Simulation summary

In experiments on InP (P63mc), the band gap is 1.42 eV (nanostructure, 300 K, photoluminescence). Calculations on WZ InP (uniaxial strain ∥ [1-100]: +1.5%) with DFT-LDA yield a calculated band gap of 0.37 eV.
Calculations on trigonal Ge2Te3 (P-31m) with BEEF-vdW yield a density of states within about 0.4 eV of the Fermi level of 0.495 states/eV per atom.